WC predicts that the (010) facet of scandium indium aluminum nitride ScInAlN₃ (Imm2) (6.7 Å thin film) has a calculated E_gap of 1.51 eV.
LDA gives the zirconium platinum silicide ZrPtSi₂ (Pmn2₁) a density of states N(E) averaged over approximately E_F ± 0.2 eV of 0.285 states/eV per atom.
HSE gives tetragonal PbTiO₃ (P4mm) a calculated width of the largest electronic gap close to E_F of 2.982 eV and a calculated E_LUMO − E_HOMO of 2.982 eV.
HSE gives the (010) surface of Mg2ZnO3 (Immm) (8.6 Å film) a calculated E_gap of 3.94 eV.
Experimentally, BiSeI (Pnma) has an electron affinity of 4.1 eV (film, UPS ionisation energy minus the measured optical gap). GGA-PBEsol gives the (010) facet of BiSeI (Pnma) (8.4 Å thin film) an EA of 4.17 eV.
revTPSS gives a Si dopant on a B site (Si_B) in CaB₂PtO₆ (R3̄) (dopant: Si, 25%) (remark: doubtful: the moment doesn't fit the electron count, so bands are partly filled on this k-mesh) a total spin magnetic moment of the cell of 0.826 μ_B and a max. atomic spin moment m_s of 0.512 μ_B.
GGA-PBEsol gives full-Heusler CrCo₂Al an average volume per atom of 11.3 Å^3/atom.
GGA-PBEsol gives the (10-10) surface of wurtzite AlAs (P63mc) (10.4 Å film) a γ_surf of 0.71 J m-2.
vdW-DF-cx gives a Na dopant on a Hf site (Na_Hf) in HfZrCN (R3m) (1/7 substitution) a density of states N(E) averaged over approximately E_F ± 0.4 eV of 0.189 states/eV per atom.
HSE06@PBE predicts that the (11-20) surface of PbCdSSe (R3m) (8.3 Å film) has a valence band maximum below the vacuum level of 5.45 eV.
In experiments on MgO (Fm-3m), the ionisation energy is 6.7 eV (MIES). HSE06@PBE predicts that the (001) facet of periclase (MgO) (8.4 Å thin film) has a valence band maximum below the vacuum level of 6.50 eV.
GGA-PBE predicts that a neutral B vacancy (V_B) in BP (I4̄m2) (P-rich chemical potentials, 32 atoms per supercell, biaxial ε_∥ = +1.6% in (001)) has a formation enthalpy of 3.05 eV.
GGA-PBE predicts that Cu3Au-type Ni₃Pt has an average volume per atom of 12.2 Å^3/atom.
GGA-PBE gives the (0001) facet of hexagonal LaCl₃ (P6₃/m) (6.6 Å thin film) a valence band maximum below the vacuum level of 6.94 eV.
PW91 gives a neutral Ti vacancy (V_Ti) in lead hafnium titanium oxide Pb₂HfTiO₆ (P4mm) (40-atom supercell) a total spin magnetic moment of the cell of 2 μ_B and a max. atomic spin moment m_s of 0.868 μ_B.
GGA-PBEsol predicts that the (111) facet of L12 Ni₃Si (4.0 Å thin film) has a γ_surf of 2.17 J m-2.